Calculations on tetragonal lanthanum titanium aluminum germanide LaTiAlGe$_2$(1 0 0) surface (space group #119) (8.1 Å thick layer) with DFT-PBEsol yield an electron work function of 3.78 eV.
With DFT-r2SCAN, we obtain for trigonal Mg-Pt-Ag compound Mg$_6$PtAg$_2$(10-10) surface (space group #164) (8.1 Å thick layer) (remark: doubtful: the cells may differ in a second way, such as a distortion that only some of them made, so their differences needn't come from the stated change) a specific surface energy of 0.93 J/m².
Calculations on GdCo9Si2 (space group I41/amd) with DFT-PBEsol yield a heat of formation of -0.34 eV atom⁻¹.
Calculations on Li incorporated on the Au sublattice (LiAu) (site 1 of 2) in tetragonal Au-Ag compound Au$_3$Ag (space group #139) (1 in every 24 substituted) with DFT-r2SCAN yield a ΔE$_{sub}$ of -1.04 eV.
Calculations on the neutral Pd vacancy (VPd) in monoclinic palladium fluoride PdF$_5$ (space group #15) (36-atom simulation cell) with rVV10 yield a DOS within ~0.4 eV of E$_F$ of 0.899 states/eV per atom.
With DFT-r2SCAN, we obtain for Pt incorporated on the Ni sublattice (PtNi) in monoclinic Sc-Ni-Zn compound Sc$_3$NiZn$_2$ (space group #12) (1 in every 4 substituted) a DOS within ~0.4 eV of E$_F$ of 0.655 states/eV per atom.
Calculations on Pt incorporated on the Au sublattice (PtAu) in rhombohedral Au-Cu compound AuCu (space group #166) (1 in every 16 substituted) with DFT-HSE06 yield a ΔE$_{sub}$ of -0.33 eV.
With DFT-r2SCAN, we obtain for tetragonal tin cadmium mercury sulfide SnCdHg$_2$S$_4$ (space group #82) a heat of formation of -0.31 eV atom⁻¹.
Calculations on rhombohedral hafnium zirconium molybdenum carbide HfZr$_3$MoC$_5$ (space group #160) with DFT-PBEsol yield a DOS within ~0.4 eV of E$_F$ of 0.248 states/eV per atom.
With HSE03, we obtain for monoclinic Ga$_4$BNP$_4$(0 1 0) surface (space group #8) (3.6 Å thick layer) a theoretical VBM–CBM gap of 2.44 eV.
Calculations on orthorhombic Co-Pt-Ni compound CoPt$_2$Ni(1 1 0) surface (space group #25) (6.5 Å thick layer) with DFT-PBEsol yield a theoretical VBM–CBM gap of 0.00 eV.
With DFT-r2SCAN, we obtain for Mn incorporated on the W sublattice (MnW) (site 1 of 2) in trigonal tantalum tungsten molybdenum phosphide Ta$_3$W$_2$Mo$_2$P$_7$ (space group #156) (1 in every 6 substituted) a ΔE$_{sub}$ of 0.77 eV.
With DFT (LDA), we obtain for orthorhombic ZnIn$_{11}$As$_{10}$Sb$_2$ (space group #42) (remark: doubtful) a maximum local spin moment of 0.001 Bohr magnetons.
With DFT-r2SCAN, we obtain for a 2D slab of rhombohedral manganese palladium telluride MnPdTe$_2$ (space group #160) (thickness 1 layer) a magnetic moment per atom of 0.97 μ_B/atom.
Calculations on the (001) surface of VOF (space group P41212) (6.1 Å film) with DFT-r2SCAN yield a theoretical VBM–CBM gap of 0.40 eV.
Calculations on Na substituting for Nb in palmierite-type Ba3Nb2O8 (space group R-3m) (1 in 4) with DFT-HSE06 yield a theoretical highest occupied to lowest unoccupied eigenvalue gap of 1.905 eV, a total spin moment m$_s$ of the cell of 4 Bohr magnetons and a maximum local spin moment of 0.868 Bohr magnetons.
With PET-OMAD-S (machine-learned potential), we obtain for Bi incorporated on the W sublattice (BiW) (site 3 of 3) in monoclinic TaW$_3$S$_4$Se$_4$ (space group #6) (1 in every 6 substituted) (remark: doubtful: it includes the strain energy of another functional's geometry) a ΔE$_{sub}$ of 5.09 eV.
With HISS, we obtain for orthorhombic GaAlNP (space group #26) a theoretical VBM–CBM gap of 1.48 eV.
With optPBE-vdW, we obtain for the (100) surface of Y2IrNi (space group P21/m) (5.2 Å film) an electron work function of 2.96 eV.
With DFT-r2SCAN, we obtain for Cu incorporated on the Ni sublattice (CuNi) in cubic Mo-Pt-Ni compound MoPtNi$_4$ (space group #216) (1 in every 16 substituted) a ΔE$_{sub}$ of 0.33 eV.
With EAM (force field), we obtain for orthorhombic Ti-Ag-Al compound TiAg$_4$Al (space group #65) a largest normal-mode wavenumber at the simulation cell's Brillouin-zone center of 218.6 cm⁻¹.
With r²SCAN+rVV10, we obtain for C incorporated on the O sublattice (CO) in rhombohedral yttrium scandium oxide Y$_3$ScO (space group #166) (1 in every 7 substituted) a DOS within ~0.4 eV of E$_F$ of 1.199 states/eV per atom.
With HSE12s, we obtain for hexagonal zirconium gallium tin carbide Zr$_4$GaSnC$_2$(11-20) surface (space group #187) (6.6 Å thick layer) an electron work function of 3.10 eV.
Calculations on monoclinic rubidium silver chloride Rb$_2$AgCl$_7$ (space group #12) with DFT-r2SCAN yield a CBM effective mass of 1.10 m_e.
Calculations on rhombohedral magnesium lanthanum hafnium oxide MgLa$_2$HfO$_6$(11-20) surface (space group #148) (8.6 Å thick layer) with HISS yield a theoretical VBM–CBM gap of 5.64 eV.
With DFT-r2SCAN, we obtain for tetragonal HfZrTi$_2$Fe$_4$Ir$_4$Ga$_4$ (space group #121) a theoretical VBM–CBM gap of 0.18 eV.
Calculations on the (110) surface of CaPtP (space group Pmc21) (7.7 Å film) with DFT-r2SCAN yield a specific surface energy of 1.35 J/m².
With WC, we obtain for MgSc2Si2 (space group P4/mbm) a theoretical VBM–CBM gap of 0.00 eV.
With rev-vdW-DF2, we obtain for Te substituting for I (site 2 of 3) in GeI2 (space group R-3m) (4.17% Te) (remark: doubtful: the moment doesn't fit the electron count, so bands are partly filled on this k-mesh) a theoretical max. energy gap near E$_F$ of 1.613 eV and a theoretical highest occupied to lowest unoccupied eigenvalue gap of 0.000 eV. As measured, undoped GeI2 (P-3m1) has a band gap of 2.59 eV (optical measurement).
Calculations on a neutral Sb vacancy in La4SnSbSe2 (space group P2/m) (32-atom cell, from the pure elements) with DFT-HSE06 (remark: doubtful: it includes the strain energy of another functional's geometry) yield a defect formation energy of 3.75 eV.
Calculations on Cu substituting for Rh in SmRh2 (space group Fd-3m) (25% Cu) with BEEF-vdW yield a DOS within ~0.4 eV of E$_F$ of 2.517 states/eV per atom, a spin polarization P close to the Fermi level of 79.84 %, a total spin moment m$_s$ of the cell of 10.82 Bohr magnetons and a maximum local spin moment of 5.479 Bohr magnetons.
With DFT-r2SCAN, we obtain for Se incorporated on the Cl sublattice (SeCl) in rhombohedral Ba$_2$AuO$_2$Cl (space group #166) (1 in every 7 substituted) a theoretical max. energy gap near E$_F$ of 2.638 eV and a theoretical highest occupied to lowest unoccupied eigenvalue gap of 0.000 eV.